Calculated properties

When Na2CdPbO4 (space group P2/m) is calculated with BEEF-vdW, the formation energy per atom is -1.3 eV per atom.

We ran PBEsol+SOC on MnAl (space group Pm-3m) (two-up, two-down spin sequence) and found that its near-Fermi-level density of states (DOS, window half-width ≈ 0.4 eV) is 1.047 states/eV per atom, its maximum spin magnetic moment on a single atom is 1.812 Bohr magnetons, its magnitude of the largest atomic orbital magnetic moment is 0.023 Bohr magnetons and its ΔE vs. the calculation with initially parallel spins is 86.73 meV per Mn atom. As measured, MnAl (τ, P4/mmm) has an ordered moment of 1.94 μB (for Mn).

We ran revPBE0 on C28H24N2O4S4 (space group P-1) (at 1 GPa) and found that its calculated minimum direct band gap is 2.543 eV.

We ran r2SCAN on ZrNb2VN4 (space group P2/m) (spins alternating (010) planes) and found that its calculated density is 7.404 g cm⁻³ and its mean nearest-neighbour distance is 2.189 Å.

When URuGa5 (space group P4/mmm) is calculated with PET-OMat-S (machine-learned potential) (remark: not the ground state), the formation energy per atom is -0.3 eV per atom.

When NaAlTe2 (space group P-3m1) is calculated with PBEsol+D3(BJ), the bulk modulus K is 43 GPa.

We ran PBEsol on AgCdSbS4 (space group I-4) (remark: without LO-TO splitting) and found that its highest phonon wavenumber at q = 0 (without LO–TO splitting) is 361 cm-1.

When Cu2MnSiSSe3 (space group Cm) is calculated with HSE06, the photon energy at which the absorption coefficient reaches 10 μm⁻¹ is 3.110 eV, the optical reflectivity at a wavelength of 589 nm is 23.03 %, the refractive index at a wavelength of 589 nm is 2.846, the extinction coefficient at 589 nm is 0.005, the refractive index at a wavelength of 193 nm is 2.460 and the extinction coefficient at 193 nm is 1.528.

When NiGeO3 (space group R32) is calculated with LMBJ, the total magnetic moment per atom is 0.4 μB/atom.

We ran HSE06 on ilmenite-type NiTiO3 (uniaxially strained by +2% along [0001]) and found that its total magnetic moment per atom is 0.4 μB/atom. Experimentally, unstrained NiTiO3 (R-3) has a saturation moment per atom of 0.446 μB (in a saturating field, 1.5 K, pulsed-field magnetisation).

We ran PBEsol on Hf5In11 (space group P4mm) (fixed Ti5In11 cell) and found that its near-Fermi-level density of states (DOS, window half-width ≈ 0.4 eV) is 0.376 states/eV per atom.

We ran TASK on AlB3N4 (space group Amm2) and found that its electron band mass is 0.62 m_0.

We ran PBEsol on CrVZrN3 (space group P3m1) (under biaxial strain of +1.5% in the (0001) plane) and found that its a is 3.084 Å, its length of lattice vector c is 7.076 Å, its calculated density is 6.728 g cm⁻³, its mean nearest-neighbour distance is 2.101 Å, its smallest first-neighbour distance of vanadium is 2.078 Å and its maximum first-shell bond length around vanadium is 2.132 Å.

When NiPdSi (space group P4/nmm) is calculated with HSE06, the near-Fermi-level density of states (DOS, window half-width ≈ 0.2 eV) is 0.328 states/eV per atom.

When BaZnGe2O6 (space group R-3) is calculated with mTASK, the electron band mass is 0.43 m_0.

When BaCaTi2O6 (space group Amm2) (-1.5% biaxial strain in the (010) plane) is calculated with MACE-MPA-0 (machine-learned potential), the strain energy Es is 5.196 meV atom⁻¹ and the mean in-plane stress (negative in compression) is -4.560 GPa.